Computed values

| compound | symmetry | system | method | remark | result | observed |
|---|---|---|---|---|---|---|
| Mo2S3 | P21/m | - | r²SCAN | - | formation energy -0.82 eV per atom | formation enthalpy = -407.1 kJ/mol |
| AgNbO3 | Pbcm | - | r2SCAN0 | - | lattice constant a 5.546 Å; lattice constant b 5.613 Å; lattice constant c 15.505 Å | a = 5.547, b = 5.604, c = 15.642 Å (polycrystal, 295 K, on the paper's own axes) |
| rhombohedral Nb$_3$Br$_8$ | No. 166 | - | PBE+D3 | - | calculated band gap 0.06 eV | optical gap = 0.37 eV (layer-dimerized low-temperature phase, single crystal, FTIR transmission spectroscopy) |
| 1T-ZrS$_2$ | - | r2SCAN+rVV10 optimized structure | CAM-B3LYP | - | calculated least direct gap 5.07 eV | - |
| corundum-type Mg4Ta2O9 | P-3c1 | - | GGA-PBE | - | lattice constant a 5.207 Å; lattice constant c 14.174 Å | a = 5.163, c = 14.035 Å (single crystal, single-crystal X-ray diffraction) |
| BaLa2ZnO5 | I4/mcm | - | r2SCAN+rVV10 | - | lattice constant a 6.875 Å; lattice constant c 11.543 Å | a = 6.91, c = 11.598 Å (tetragonal, x-ray powder Rietveld refinement) |
| zircon-type YAsO$_4$ | No. 141 | geometry optimized with r2SCAN | PBEsol with its own U and V | - | calculated band gap 4.10 eV | - |
| CaC2-type BaC$_2$ | - | - | r2SCAN+D3 | - | volume 22.9 Å³ per atom | - |
| orthorhombic MgB$_4$ | No. 62 | - | optB86b-vdW | - | volume 8.9 Å³ per atom | volume = 9.04 Å³/atom (diffraction) |
| rhombohedral LuCo$_3$ | No. 166 | - | PBE0 | - | volume 15.0 Å³ per atom | - |
| ZnB12O14(OH)10 | P21/c | - | revPBE+D3 | - | formation energy -1.85 eV per atom | - |
| fluorite CeO$_2$ | - | - | r2SCANh | - | TO phonon at Γ 269 cm⁻¹ | zone-centre TO phonon = 283 cm⁻¹ (fluorite, ceramic, F1u mode, IR reflectivity fit) |
| orthorhombic CsGdZnTe$_3$ | No. 63 | - | vdW-DF2 | - | formation energy -1.18 eV per atom | - |
| hexagonal Ti$_5$Ge$_3$ | No. 193 | - | BEEF-vdW | - | formation energy -0.66 eV per atom | formation enthalpy = -558.4 kJ/mol, or -0.7234 eV/atom (powder, 298 K, Knudsen effusion mass spectrometry) |
| iseite (Mn$_2$Mo$_3$O$_8$) | - | - | HSE06+D3 | D3 may have made this false | calculated least direct gap 2.60 eV | - |
| Pb2MnO4 | P-421c | - | HSE | in its own antiferromagnetic order | magnetic moment 0.00 μB per atom | - |